Simulation summary

With GGA-PBEsol, we obtain for O3-NaCoO2 (R-3m) (remark: doubtful) a static relative permittivity of 11.0.
Calculations on HfZrTiGeO₈ (#82) (uniaxially strained by -0.75% along [001]) with GGA-PBEsol yield a volume per atom of 10.4 A^3/atom.
Calculations on ordered Ge₀.₆₂₅Si₀.₃₇₅ (#156) with GGA-PBE yield a computed band gap of 0.25 eV.
Calculations on Hg₃SSe₂ (#119) with r²SCAN (remark: without LO-TO splitting) yield a top zone-centre optical mode of 229 1/cm.
Calculations on GeH (#164) with LDA yield a bulk modulus B of 28 GPa.
With GGA-PBE, we obtain for ordered InGa₀.₅Al₀.₅O₃ (#8) ((100) biaxial strain, ε = +1%) a distance from Ga to its farthest first-shell neighbor of 2.215 Å and a (100) out-of-plane strain of -0.989 %.
With GGA-PBEsol, we obtain for HfZrCN (#156) a near-Fermi-level density of states (DOS, window half-width ≈ 0.2 eV) of 0.322 states/eV per atom and a ⟨vF⟩ of 5.052 10⁵ m/s.
With HSE06@PBE, we obtain for Ga5P2AsSb2 (Cm) (-4.5% uniaxial strain along [001]) a computed band gap of 0.74 eV.
Calculations on In2Ga2AlN5 (Imm2) (+2% biaxial strain in the (001) plane) with GGA-PBEsol yield a unit-cell edge length a of 3.349 Å, a lattice parameter b of 16.79 Å, a c lattice constant of 4.575 Å, a crystallographic density Dx of 6.020 g/cm3, a mean NN distance of 1.977 Å and a min. Al–1NN distance of 1.909 Å.
With SevenNet-0 (machine-learned potential), we obtain for InGaSbAs (R3m) (remark: without LO-TO splitting) a top zone-centre optical mode of 195 1/cm.
Calculations on 3C-SiC (#216) with revPBE yield an electron effective mass m* of 0.29 mₑ. As measured, SiC (F-43m) has an electron mass of 0.31 m_e (zincblende).
With r²SCAN+D3(BJ), we obtain for NbPtS₂Se₂ (#10) a D(EF) of 0.675 states/eV per atom.
With GGA-PBE, we obtain for TiZn₂ (#194) (uniaxially strained by -1.5% along [112̄0]) a near-Fermi-level density of states (DOS, window half-width ≈ 0.4 eV) of 0.670 states/eV per atom, a spin polarisation in the vicinity of the Fermi level of -11.90 %, a highest spin moment of any atom of 0.892 μ_B, an elastic strain energy of 1.920 meV atom⁻¹ and a stress along the uniaxial loading direction (positive for tension) of -2.689 GPa.
Calculations on CuPt-ordered In₀.₅Ga₀.₅P (#160) with GGA-PBE yield a volume per atom of 23.7 A^3/atom.
With GFN1-xTB (tight binding), we obtain for SiGe (R-3m) (+3% uniaxial strain along [11-20]) an elastic strain energy of 6.591 meV atom⁻¹ and a stress along the uniaxial loading direction (positive for tension) of 2.936 GPa.
Calculations on ordered Ba₀.₅Sr₀.₅ZrO₃ (#123) (ordered P4/mmm structure with 67% unlike-atom pairs) with GGA-PBEsol yield a volume per atom of 14.4 A^3/atom.
With PW91, we obtain for ordered InTe₀.₅S₀.₅ (#69) (at 2 GPa) a computed band gap of 0.00 eV.
With GGA-PBE, we obtain for Mo₂RhNiAl₄ (#166) (at 12 GPa) a unit-cell edge length a of 4.232 Å, a c lattice constant of 20.51 Å, a crystallographic density Dx of 7.226 g/cm3 and a mean NN distance of 2.540 Å.
With GGA-PBEsol, we obtain for ZrO₂ (#29) a unit-cell edge length a of 5.258 Å, a lattice parameter b of 5.054 Å, a c lattice constant of 5.074 Å, a crystallographic density Dx of 6.070 g/cm3 and a mean NN distance of 2.068 Å. When ZrO2 (Pca21) is measured, a = 5.26, b = 5.068, c = 5.077 Å (diffraction, on the paper's own axes). When ZrO2 (baddeleyite, P21/c) is measured, the density is 5.826 g/cm³.
Calculations on TiZrGe (#63) ((001) biaxial strain, ε = +2.4%) with GGA-PBEsol (remark: doubtful) yield a D(EF) of 1.218 states/eV per atom.
Calculations on TiV₂WN₄ (#25) ((001) biaxial strain, ε = +1.6%) with GFN1-xTB (tight binding) yield an elastic strain energy of 7.827 meV atom⁻¹ and an average in-plane stress (σxx + σyy)/2 (tensile > 0) of 8.977 GPa.
Calculations on Cs₂RbBr₃ (#139) with GGA-PBE (remark: doubtful) yield a harmonic mean of the directional hole effective masses of 1.720 mₑ.
With HSEsol, we obtain for KBiHf₂O₆ (#38) (at 15 GPa) a computed band gap of 5.15 eV.
With LDA, we obtain for BaPbZr₂O₆ (#123) ((001) biaxial strain, ε = +1%) (remark: doubtful) an electron effective mass m* of 0.52 mₑ.
With LDA, we obtain for TaTi3Si2Ge2 (Pmmm) (remark: doubtful: it includes the strain energy of another functional's geometry) a formation energy from the elements of -0.46 eV/atom.
Calculations on WZ AlAs with RPBE yield a Debye temperature ΘD from the average sound velocity of 377.6 K. In the lab, AlAs (sphalerite, F-43m) shows a Debye temperature of 417 K.
With GW (G₀W₀@PBEsol), we obtain for ordered PbS₀.₅Se₀.₅ (#166) a computed band gap of 0.82 eV. As measured, PbS0.5Se0.5 (alloy, Fm-3m) has a band gap of 0.33 eV (300 K).
Calculations on GaS (#166) ((0001) biaxial strain, ε = +1.2%) with PBE+D3(BJ) yield a (0001) out-of-plane strain of -0.689 %.
With LDA, we obtain for B1 HfN a formation energy from the elements of -2.14 eV/atom. As measured, it has a formation enthalpy of -88.2 kcal/mol (B1, 298 K).
With GGA-PBEsol, we obtain for CdSnO3 (R32) an electron effective mass m* of 0.15 mₑ.
Calculations on FeNiO₂ (#12) (+1% uniaxial deformation along [010], cell otherwise fixed) with GGA-PBEsol yield a mean NN distance of 2.061 Å, a min. O–1NN distance of 2.051 Å and a distance from O to its farthest first-shell neighbor of 2.123 Å.
Calculations on ordered Ge₀.₂₅Si₀.₇₅O₂ (#10) (biaxially strained by +2% in the (001) plane, cell otherwise fixed) with GGA-PBE yield an electron effective mass m* of 0.38 mₑ.